| Compound | Space group | System | Method | Remark | Result | observed |
|---|---|---|---|---|---|---|
| Rb2NaRhF6 | Fm-3m, no. 225 | - | LDA | - | mean atomic volume 14.1 Å^3/atom | volume 15.31 Å³/atom (diffraction) |
| Li2AgAsS4 | I-42m, no. 121 | +1.5% isotropic strain within the (100) plane | HSE03+SOC | - | calculated E_g (direct) 2.670 eV | - |
| Cu | R-3m, no. 166 | - | r2SCAN+rVV10 | - | product of resistivity and electron mean free path in the ab plane 6.671 10⁻¹⁶ Ω m²; ρλ figure of merit for c-axis transport 7.036 10⁻¹⁶ Ω m²; structural energy difference ΔE relative to the fcc phase 4.08 meV atom⁻¹ | - |
| MgSc2Hf | P4/mmm | - | PBEsol | - | θ_D from the mean sound velocity 303.0 K | - |
| Rh4AgLi | Pmmm | +2.4% shear strain between [010] and [001] | MACE-MPA-0 (machine-learned potential) | - | ΔE vs. the undeformed cell 1.864 meV atom⁻¹; shearing stress (τ) 1.734 GPa | - |
| RuB | Immm, no. 71 | - | PET-MAD-S 1.6 (machine-learned potential) | - | mean atomic volume 10.2 Å^3/atom | - |
| CuAlTe2 | Pm | at 1 GPa | r2SCAN+D3(BJ)-ATM+SOC | - | mean atomic volume 25.4 Å^3/atom | - |
| Ti2HfNbC4 | P4mm, no. 99 | - | LDA | - | electronic DOS in a window of about ±0.2 eV centered on the Fermi energy 0.246 states/eV per atom | - |
| Rb2TeBr4 | I4/mmm, no. 139 | - | evGW0@PBEsol | - | calculated band gap 4.25 eV | - |
| LuCu4Au | F-43m | - | MACE-MPA-0 (machine-learned potential) | - | bulk modulus B_0 114 GPa | - |
| BaAg2S2 | I4/mmm | - | PBEsol | - | lowest zone-centre optic mode frequency (negative when imaginary) 46.86 cm⁻¹ | - |
| GaO | Immm, no. 71 | (001) biaxial strain, ε_∥ = +4.5%, ε_⊥ = 0 | r2SCAN | - | ΔE vs. the undeformed cell 46.59 meV atom⁻¹; average in-plane normal stress (+ tensile, − compressive) 11.32 GPa | - |
| Al2Ga2GeO8 | C2/m | - | r2SCAN | - | ε_∞ (isotropic average) 3.298; isotropically averaged refractive index n(λ → ∞) 1.816 | - |
| HfFeIrAl | F-43m, no. 216 | - | r2SCAN | without LO-TO splitting | top zone-centre optical mode 297 cm⁻¹ | - |
| RbCeS2 | R-3m, no. 166 | - | SOGGA11 | - | mean atomic volume 31.9 Å^3/atom | volume 29.77 Å³/atom (293 K, diffraction) |
| ZnCuAl | Ama2, no. 40 | constrained to the AuCuAl lattice | r2SCAN | - | ρ(300 K) 13.3 μΩ·cm | - |